Simulation summary

* Ta4CN (#147): PET-OMat-S (machine-learned potential) (remark: without LO-TO splitting) highest optical phonon frequency at Γ 675 cm^-1
* VN (vanadium mononitride) (#225), at 9 GPa: revPBE density of states at the Fermi energy 0.892 states/eV per atom, mean Fermi velocity ⟨vF⟩ 4.310 10⁵ m/s
* InGa4AsSb4 (#160), -0.5% biaxial strain in the (11-20) plane: DFT (PBE) strain component in the direction normal to (11-20) 0.309 %
* β-tin germanium (#141): DFT (PBEsol) (remark: without LO-TO splitting) highest optical phonon frequency at Γ 178 cm^-1; vs experimental value: Ge (Fd-3m): highest zone-centre phonon 301 cm⁻¹ (Raman spectroscopy)